First-principles data

Crystal  Space group  System  Theory  Volume per atom [Å^3/atom]  observed
cubic Rb2S  -  (001) plane strained biaxially by -2%  GGA-PBEsol  36.6  unstrained Rb2S (Fm-3m): volume 37.31 Å³/atom (diffraction)
WNbSe2Te2  P3m1  -  rev-vdW-DF2  23.8  -
cubic Au3Ge  Fm-3m, #225  at a pressure of 15 GPa  MACE-MPA-0 (machine-learned potential)  16.7  -
EuNdRh2Zn2  Pnma  -  PBE+U  20.6  -